r2SCAN predicts that SrPbHf2O6 (space group P4/mmm, No. 123) (on the lattice of SrPbTi2O6) (remark: doubtful) has a hole mass (harmonic mean over directions) of 0.702 m_e.
PBEsol predicts that Si2SSe3 (space group C2, No. 5) has a density of 3.667 g/cm³, a mean distance to the nearest neighbour of 2.232 Å, a lattice constant a of 8.107 Å, a lattice constant b of 8.960 Å, a lattice constant c of 8.109 Å and a β of the conventional cell of 91.06 °.
HSE06@PBE predicts that GeSi5N8 (space group Pm, No. 6) (-0.8% biaxial strain in the (001) plane) has a calculated band gap of 5.53 eV.
revPBE gives MnMo3P4 (space group P-6m2, No. 187) a density of states within about 0.2 eV of the Fermi level of 0.488 states/eV per atom, a spin polarisation near the Fermi level of 4.41 % and a largest spin moment on one atom of 0.723 μB.
PBEsol gives eitelite Na2MgC2O6 (remark: doubtful) a hole mass (harmonic mean over directions) of 6.838 m_e.
AM05 gives Ba2ZrSnO6 (space group P4/mmm, No. 123) a calculated band gap of 2.06 eV. Measurements on BaZr0.5Sn0.5O3 (alloy, Pm-3m) find a band gap of 4.2 eV (UV-vis diffuse reflectance at room temperature).
PBE gives LiPSe2 (space group Cm, No. 8) a lowest optical phonon at the zone centre (negative if imaginary) of 59.87 cm⁻¹.
PBEsol gives rock-salt SnP (space group Fm-3m, No. 225) (-4.5% uniaxial strain along [001], other dimensions held) a mean distance to the nearest neighbour of 2.634 Å, a shortest distance from Sn to its first shell of neighbours of 2.634 Å and a longest distance from Sn to its first shell of neighbours of 2.758 Å.
LDA predicts that NbMo (space group Cmmm, No. 65) (remark: without LO-TO splitting) has a highest zone-center phonon frequency of 257 cm⁻¹.
PET-OMat-S+D3(BJ) (machine-learned potential) gives BiSb3S2Te4 (space group R3m, No. 160) a volume of 29.6 Å³ per atom.
HSE06 gives HfTaTiO6 (space group Imm2, No. 44) a largest spin moment on one atom of 0.930 μB.
MACE-MPA-0+D3(BJ) (machine-learned potential) gives LaPIn2O6 (space group P-3m1) a lowest optical phonon at the zone centre (negative if imaginary) of -456.7 cm⁻¹.
PBEsol gives GaAl3N4 (space group C2/m, No. 12) (-1% biaxial strain in the (001) plane) a longest distance from Ga to its first shell of neighbours of 1.921 Å and a strain normal to the (001) plane of 0.589 %.
PBEsol gives LuRu3C (space group Pm-3m, No. 221) (-2.4% biaxial strain in the (110) plane) a volume of 13.2 Å³ per atom.
revTPSS predicts that PtPd2NiSi4 (space group Pm, No. 6) (remark: doubtful: it includes the strain energy of another functional's geometry) has a formation energy of -0.61 eV per atom.
PBE predicts that Cd4HgS2Te3 (space group Cm, No. 8) (+2% biaxial strain in the (100) plane) has a lattice constant a of 14.89 Å, a lattice constant b of 4.593 Å, a lattice constant c of 11.22 Å, a density of 5.584 g/cm³, a mean distance to the nearest neighbour of 2.675 Å and a shortest distance from Hg to its first shell of neighbours of 2.701 Å.
PBE predicts that Ag2Co2AlGaO6 (space group Pmm2) (-1.2% biaxial strain in the (001) plane) (remark: not the ground state) has a volume of 11.5 Å³ per atom.
PBE+D3(BJ) gives PtNiO4 (space group C2/m, No. 12) (-3% biaxial strain in the (100) plane, other dimensions held) a calculated smallest direct gap of 0.563 eV.
r2SCAN predicts that wolframite-type NiWO4 has a largest spin moment on one atom of 1.665 μB. In experiments on NiWO4 (P2/c), the ordered moment is 2.25 μB (single crystal, for Ni, single-crystal neutron diffraction).
PET-OMAD-S (machine-learned potential) gives Ag6InSn (space group P4/mmm, No. 123) a bulk modulus of 104 GPa.
SevenNet-0 (machine-learned potential) predicts that ScAlO3 (space group R-3) (R3 order with 36% unlike pairs) has a volume of 10.3 Å³ per atom. Measurements on ScAlO3 (Pnma) find a volume of 9.30 Å³/atom (293 K, diffraction).
PBE predicts that GaP (space group R-3m, No. 166) has a calculated band gap of 0.82 eV. Measurements on GaP (F-43m) find a band gap of 2.3 eV (p-type).
CHGNet 0.3.0 (machine-learned potential) predicts that Pt2Si (space group I4/mmm) (remark: doubtful) has a lowest optical phonon at the zone centre (negative if imaginary) of 96.20 cm⁻¹.
PBEsol gives PbCl2-type BaF2 (remark: without LO-TO splitting) a highest zone-center phonon frequency of 335 cm⁻¹. Experimentally, BaF2 (fluorite, Fm-3m) has a highest zone-centre phonon of 240.9 cm⁻¹ (single crystal, 300 K, Raman spectroscopy).